First-principles data

SnGe3Se4 [Pm], +1.5% biaxial strain in the (001) plane / GLLB-SC / electron effective mass: 0.40 m_0
AlGa3N4 [Cm] / PBE0@PBE / theoretical minimum direct band gap: 3.954 eV; vs measured: AlGa3N4 (alloy, P63mc): band gap 3.95 eV (film, 106 nm, 300 K, spectroscopic ellipsometry)